Calculated properties

trigonal PtS2 [No. 164], (0001) in-plane biaxial strain of +2%
functional: LDA
remark: without LO-TO splitting
maximum zone-center phonon frequency (no LO-TO splitting): 348 cm^-1
experiment: PtS2 (P-3m1): highest zone-centre phonon 343 cm⁻¹ (film, Raman)